Relaxed structures from a DFT study of ZnO (P63mc) with I on 1.39% of the O sites (5.9×10²⁰ cm⁻³); periodic array of neutral dopants, at the undoped r2SCAN lattice

They can include metastable forms, forms that only their symmetry keeps from distorting, and reference structures, such as a clean host or a free molecule. Many lattices were held, and may come from another functional.

A doped cell (1 I, 71 O and 72 Zn atoms), relaxed in r2SCAN on the undoped crystal's lattice:
144
Lattice="-9.7064 -5.604 0 -9.7064 5.604 0 0 0 -15.6349" pbc="T T T"
Zn -9.664 -3.711 -15.562
Zn -17.752 -0.91 -15.562
Zn -14.56 -0.934 -15.618
Zn -8.089 -0.934 -15.618
Zn -4.896 -0.91 -15.562
Zn -12.942 1.819 -15.562
Zn -9.706 1.819 -15.562
Zn -3.278 1.893 -15.562
O -6.47 -3.736 -13.667
O -14.56 -0.934 -13.655
O -11.324 -0.935 -13.667
O -8.089 -0.934 -13.655
O -1.618 -0.934 -13.656
O -6.472 1.868 -13.667
O -12.947 -3.729 -13.606
O -9.701 -3.729 -13.606
O -17.787 -0.933 -13.606
O -4.861 -0.933 -13.606
O -12.945 1.86 -13.606
O -9.703 1.86 -13.606
Zn -8.074 -4.661 -13.011
Zn -6.485 -1.881 -13.015
Zn -3.228 -1.864 -13.009
Zn -12.938 -1.849 -13.015
Zn -9.71 -1.849 -13.015
Zn -14.578 0.928 -13.015
Zn -11.324 0.917 -13.011
Zn -8.071 0.928 -13.015
Zn -4.868 0.943 -13.011
Zn -1.618 0.926 -13.009
Zn -9.713 3.74 -13.009
Zn -6.456 3.723 -13.015
O -8.076 -4.663 -11.049
O -12.939 -1.851 -11.049
O -9.709 -1.851 -11.049
O -6.485 -1.879 -11.049
O -3.23 -1.865 -11.021
O -14.576 0.927 -11.049
O -11.324 0.919 -11.049
O -8.072 0.927 -11.049
O -4.866 0.941 -11.049
O -1.618 0.928 -11.021
O -9.711 3.739 -11.021
O -6.457 3.725 -11.049
Zn -12.96 -3.721 -10.462
Zn -9.688 -3.721 -10.462
Zn -17.773 -0.926 -10.462
Zn -4.876 -0.926 -10.462
Zn -12.946 1.845 -10.462
Zn -9.702 1.845 -10.462
Zn -6.468 -3.735 -10.402
Zn -14.56 -0.934 -10.413
Zn -11.324 -0.937 -10.402
Zn -8.089 -0.934 -10.413
Zn -1.618 -0.934 -10.391
Zn -6.473 1.869 -10.402
O -12.984 -3.709 -8.488
O -9.664 -3.709 -8.488
O -17.751 -0.911 -8.488
O -4.898 -0.911 -8.488
O -12.944 1.818 -8.488
O -9.705 1.818 -8.488
O -6.467 -3.734 -8.434
O -14.56 -0.934 -8.444
O -11.324 -0.939 -8.434
O -8.089 -0.934 -8.444
O -1.618 -0.934 -8.362
O -6.475 1.87 -8.434
Zn -11.324 -4.559 -7.972
Zn -3.331 -1.923 -7.972
Zn -9.611 3.681 -7.972
Zn -8.086 -4.668 -7.816
Zn -16.166 -1.87 -7.82
Zn -12.946 -1.857 -7.82
Zn -9.702 -1.857 -7.82
Zn -6.482 -1.87 -7.82
Zn -14.567 0.925 -7.82
Zn -11.324 0.93 -7.816
Zn -8.082 0.925 -7.82
Zn -4.856 0.936 -7.816
O -11.324 -4.589 -5.984
O -3.306 -1.908 -5.984
Zn -1.618 -0.934 -5.991
O -9.636 3.696 -5.984
O -8.114 -4.685 -5.835
O -12.933 -1.856 -5.846
O -9.715 -1.856 -5.846
O -6.477 -1.881 -5.846
O -14.574 0.935 -5.846
O -8.074 0.935 -5.846
O -4.828 0.919 -5.835
O -11.324 0.963 -5.835
O -6.465 3.723 -5.846
Zn -14.56 -0.934 -5.25
Zn -8.089 -0.934 -5.25
Zn -12.924 -3.726 -5.23
Zn -9.724 -3.726 -5.23
Zn -6.49 -3.747 -5.225
Zn -4.853 -0.955 -5.23
Zn -11.324 -0.912 -5.225
Zn -12.96 1.878 -5.23
Zn -9.689 1.878 -5.23
Zn -6.452 1.857 -5.225
Zn -8.089 4.649 -5.23
I -1.618 -0.934 -3.354
O -14.56 -0.934 -3.275
O -8.089 -0.934 -3.275
O -6.5 -3.753 -3.24
O -12.981 -3.64 -3.241
O -9.667 -3.64 -3.241
O -17.692 -0.948 -3.241
O -11.324 -0.9 -3.24
O -4.956 -0.948 -3.241
O -13.005 1.786 -3.241
O -9.643 1.786 -3.241
O -6.442 1.851 -3.24
Zn -8.117 -4.686 -2.605
Zn -16.089 -1.903 -2.602
Zn -6.559 -1.903 -2.602
Zn -12.955 -1.774 -2.602
Zn -9.693 -1.774 -2.602
Zn -14.635 0.875 -2.602
Zn -8.014 0.875 -2.602
Zn -4.825 0.918 -2.605
Zn -11.324 0.966 -2.605
Zn -11.324 -4.152 -2.39
Zn -3.684 -2.127 -2.39
Zn -9.258 3.477 -2.39
O -8.097 -4.675 -0.625
O -12.943 -1.865 -0.628
O -9.705 -1.865 -0.628
O -6.474 -1.868 -0.628
O -14.561 0.932 -0.628
O -11.324 0.943 -0.625
O -8.087 0.932 -0.628
O -4.845 0.929 -0.625
O -6.468 3.736 -0.628
O -11.324 -4.617 -0.517
O -3.282 -1.895 -0.517
O -9.66 3.709 -0.517
Zn -6.472 -3.737 0
Zn -11.324 -0.933 0
Zn -1.618 -0.934 -0.003
Zn -6.47 1.867 0
